Simulation summary

Q: What does DFT-PBEsol give for In3B3As4Sb2 (#156)?
A: The elastic Debye temperature is 240.3 K.

Q: What does optB86b-vdW give for ordered CaZn2Al1.5Ga0.5 (#21)?
A: The density of states within about 0.4 eV of the Fermi level is 0.349 states/eV per atom.

Task: estimate the DFT (r2SCAN) result for InGaN2 (P-4m2) (+2% biaxial strain in the (100) plane, other dimensions held).
Answer: calculated smallest direct gap 0.392 eV
When In0.5Ga0.5N (alloy, wurtzite, P63mc) is measured, the band gap is 1.75 eV (film, 295 K, optical absorption).

Task: estimate the DFT-PBEsol result for Al9TaTi2 (#69).
Answer: elastic Debye temperature 611.8 K

Q: What does DFT (r2SCAN) give for Cu4PtSr (#187)?
A: The energy of formation is -0.3 eV per atom.

Q: What does DFT-PBEsol give for Ag4BC (#123) (remark: doubtful: the cell and its end members may not have kept one structure)?
A: The energy of mixing from Ag2B and Ag2C in the Fm-3m structure is -3.132 meV/atom.

Q: What does WC give for Ru2Rh (P63/mmc)?
A: The density of states within about 0.2 eV of the Fermi level is 0.991 states/eV per atom.

Q: What does r²SCAN+SOC give for PtRh2ScB (#123)?
A: The volume is 14 Å³ per atom.

Q: What does DFT (r2SCAN) give for K2GeH6 (#225) (in the K2SiH6 lattice) (remark: without LO-TO splitting)?
A: The top optical phonon is 1717 cm⁻¹.

Q: What does hybrid DFT (HSE06) give for SnCu3 (#194) (remark: without LO-TO splitting)?
A: The top optical phonon is 204 cm⁻¹.

Q: What does PET-OMat-S (machine-learned potential) give for cubic diamond (carbon)?
A: The volume is 6 Å³ per atom.
In the lab, C (Fd-3m) shows a volume of 5.67 Å³/atom (323 K, diffraction).

Q: What does DFT (r2SCAN) give for CuLa2C (#71) (in the La2RuC lattice)?
A: The density of states within about 0.2 eV of the Fermi level is 0.697 states/eV per atom, the mean Fermi velocity is 3.416 10⁵ m/s, the Drude plasma energy (mean over directions) is 3.207 eV and the resistivity times mean free path, ρλ (mean over directions) is 20.52 10⁻¹⁶ Ω m².

Q: What does SCAN give for Hf3NbC4 (#47) (remark: doubtful: it includes the strain energy of another functional's geometry)?
A: The energy of formation is -1.0 eV per atom.

Q: What does DFT (r2SCAN) give for TaSi2 (tantalum disilicide) (#63)?
A: The density of states within about 0.2 eV of the Fermi level is 0.367 states/eV per atom.

Task: estimate the hybrid DFT (HSE06) result for SnLa2MgO6 (#148) ([0001] axis strained uniaxially by +0.8%) (remark: without LO-TO splitting).
Answer: top optical phonon 687 cm⁻¹
When unstrained SnLa2MgO6 (P21/c) is measured, the highest zone-centre phonon is 668.6 cm⁻¹ (powder, Raman).

Task: estimate the DFT (r2SCAN) result for Li2Sn2BrCl5 (P1) (remark: without LO-TO splitting).
Answer: top optical phonon 297 cm⁻¹

Task: estimate the GW (G0W0@r²SCAN) result for NiRe2O8 (nickel perrhenate) (#164).
Answer: calculated band gap 4.9 eV

Task: estimate the PET-OMat-S (machine-learned potential) result for Sc4InN5 (I4/m).
Answer: lowest optical phonon at the zone centre (negative if imaginary) 165.4 cm⁻¹

Q: What does PET-OMAD-S (machine-learned potential) give for CoTa2 (#140)?
A: The volume is 15 Å³ per atom.
Experimentally, it has a volume of 15.49 Å³/atom (diffraction).

Task: estimate the DFT (r2SCAN) result for PbCuGeAs3 (#1).
Answer: volume 25 Å³ per atom

Q: What does vdW-DF2 give for CsNbO3 (cesium niobate) (#160)?
A: The volume is 17 Å³ per atom.
In the lab, CsNbO3 (P21/c) shows a volume of 18.67 Å³/atom (diffraction).

Task: estimate the hybrid DFT (HSE06) result for Zr6PtSi2 (P-62m).
Answer: density of states within about 0.2 eV of the Fermi level 0.721 states/eV per atom

Q: What does DFT (LDA) give for KCO3 (potassium peroxydicarbonate) (#167)?
A: The volume is 16 Å³ per atom.
Experiment gives KCO3 (P21/c) a volume of 14.96 Å³/atom (diffraction).

Task: estimate the SCAN+rVV10 result for Ga4N3P (#8).
Answer: energy of formation -0.4 eV per atom